Simulation summary

We ran PBEsol on hexagonal InN (-0.75% equibiaxial strain in (0001)) and found that its strain normal to the (0001) plane is 0.590 %. We ran rSCAN on MnFe3 [P2/m] (remark: doubtful) and found that its volume is 12.4 Å³ per atom. When ZrTi2NiSi4 [Pmm2] is calculated with r²SCAN, the density of states within about 0.2 eV of the Fermi level is 0.611 states/eV per atom. When Sr2ZrPbO6 [P4mm] is calculated with SevenNet-0 (machine-learned potential), the bulk modulus is 104 GPa. We ran PBEsol on InAsO4 [P3_121] (+0.8% equibiaxial strain in (0001)) and found that its calculated smallest direct gap is 2.489 eV. When C15 HfZn2 [Fd-3m] is calculated with PBE, the density of states within about 0.2 eV of the Fermi level is 1.179 states/eV per atom, the shear modulus (Hill average) is 56.91 GPa, the Young's modulus (Hill average) is 145.8 GPa, the elastic constant C11 is 185.9 GPa, the elastic constant C12 is 73.68 GPa and the elastic constant C44 is 57.45 GPa. We ran HSEsol on a sheet of HfSSe and found that its calculated smallest direct gap is 2.310 eV. When Mo3ReS8 [Pmm2] (-1.5% strain applied along the [100] axis) is calculated with PBE+D3(BJ), the longest distance from Mo to its first shell of neighbours is 2.445 Å and the mean transverse strain is 0.337 %. We ran PBE on orthorhombic SrCuO2 (-1% equibiaxial strain in (001)) and found that its lattice constant a is 3.613 Å, its lattice constant b is 16.03 Å, its lattice constant c is 4.015 Å, its density is 5.230 g/cm³, its mean distance to the nearest neighbour is 2.032 Å and its shortest distance from O to its first shell of neighbours is 1.892 Å. Measurements on SrCuO2 (orthorhombic, zigzag Cu-O chains, Cmcm) find a = 3.574, b = 16.332, c = 3.911 Å (powder X-ray diffraction, on the paper's own axes). Measurements on unstrained SrCuO2 (Cmcm) find a density of 5.32 g/cm³ (single crystal, X-ray density). When ZrB2 [P6/mmm] (on the lattice of TaB2) is calculated with PET-OMat-S (machine-learned potential), the shear modulus (Hill average) is 294.8 GPa, the Young's modulus (Hill average) is 691.7 GPa, the elastic constant C11 is 704.1 GPa, the elastic constant C12 is 102.9 GPa, the elastic constant C13 is 233.0 GPa and the elastic constant C33 is 633.5 GPa. Experimentally, unstrained ZrB2 (P6/mmm) has a shear modulus of 225 GPa (ceramic), a Young's modulus of 489 GPa (ceramic, 298 K, 99.8% dense), a C12 of 56.9 GPa (single crystal, 300 K) and a C13 of 120.5 GPa (single crystal, 300 K). Experimentally, unstrained ZrB2 (hexagonal, P6/mmm) has a C11 of 568 GPa and a C33 of 436 GPa. We ran r²SCAN on Ti3TlNi4O12 [R-3] and found that its net magnetic moment is 0.35 μB per atom. When ZrTi3Si3Ge [Pm] is calculated with PBEsol, the density of states within about 0.2 eV of the Fermi level is 0.369 states/eV per atom. When Cu2GaAlSe4 [I-4] (-1.5% strain applied along the [100] axis) is calculated with GLLB-SC, the calculated band gap is 1.71 eV. Experiment gives unstrained CuAl0.5Ga0.5Se2 (alloy) a band gap of 2.21 eV (single crystal, 10 K, from A exciton series, wavelength-modulated reflectivity). We ran PBE on tetragonal rutile SnO2 (+2% equibiaxial strain in (001)) and found that its strain normal to the (001) plane is -1.244 %. When Ni2WSn [Fm-3m] (fixed Ni2MnSn cell) is calculated with PBEsol, the density of states within about 0.2 eV of the Fermi level is 1.056 states/eV per atom, the mean Fermi velocity is 2.871 10⁵ m/s and the largest spin moment on one atom is 0.000 μB. We ran optB88-vdW on Ti2PtSe2Te4 [P3m1] (-4.5% strain applied along the [11-20] axis) and found that its density of states within about 0.2 eV of the Fermi level is 0.438 states/eV per atom. We ran PBE on GaAl2H9 [P-3m1] and found that its volume is 10.3 Å³ per atom. We ran LDA on ordered Sb2Te1.5Se1.5 [Cm] (-0.75% equibiaxial strain in (001)) and found that its longest distance from Te to its first shell of neighbours is 3.386 Å and its strain normal to the (001) plane is 0.720 %. When Ba3WS6 [Fm-3m] is calculated with PBEsol, the volume is 28.0 Å³ per atom. We ran r²SCAN on otavite (CdCO3) [R-3c] (+1.5% equibiaxial strain in (10-10)) and found that its mean electron effective mass is 0.57 electron masses. When PdNiGe2 [P21/m] (+1% biaxial strain in the (001) plane, other dimensions held) is calculated with PET-MAD-S 1.6 (machine-learned potential), the energy relative to the unstrained cell is 2.622 meV/atom and the mean in-plane stress, positive in tension is 2.776 GPa. When TiCoSi [P-62m] is calculated with LDA (remark: doubtful: it includes the strain energy of another functional's geometry), the formation energy is -0.88 eV per atom. We ran r²SCAN on Cs3VF8 [P6_3mc] and found that its largest spin moment on one atom is 0.000 μB. We ran PET-OMat-S (machine-learned potential) on TaNbCN [P3m1] and found that its bulk modulus is 301 GPa. When PbTi2GeO6 [P4mm] is calculated with MACE-MPA-0 (machine-learned potential), the lowest optical phonon at the zone centre (negative if imaginary) is 21.68 cm⁻¹. When RuNi6Al [P4/mmm] is calculated with PBE, the net magnetic moment is 0.46 μB per atom. When Na3TaNb2O9 [P-3m1] (+1% equibiaxial strain in (0001)) is calculated with PBE, the strain normal to the (0001) plane is -0.918 %. When an isolated sheet of ZrCl is calculated with PBEsol, the lattice constant a is 3.391 Å, the mean distance to the nearest neighbour is 2.606 Å, the height between the outermost atoms is 5.816 Å, the shortest distance from Cl to its first shell of neighbours is 2.606 Å and the longest distance from Cl to its first shell of neighbours is 2.606 Å. When TiCoAgAl [P4mm] is calculated with PBE, the formation energy is -0.28 eV per atom. When a sheet of BiSbTe3 (-0.75% uniaxial strain in its plane, at right angles to a shortest lattice vector) is calculated with LDA, the ionization potential is 4.54 eV. When CO2 [Fd-3m] is calculated with PBE, the volume is 10.7 Å³ per atom. In experiments on CO2 (Pa-3), the volume is 14.82 Å³/atom (150 K, diffraction). When CaCdCo4O8 [F-43m] (-2% biaxial strain in the (001) plane) is calculated with SevenNet-0 (machine-learned potential), the volume is 10.9 Å³ per atom.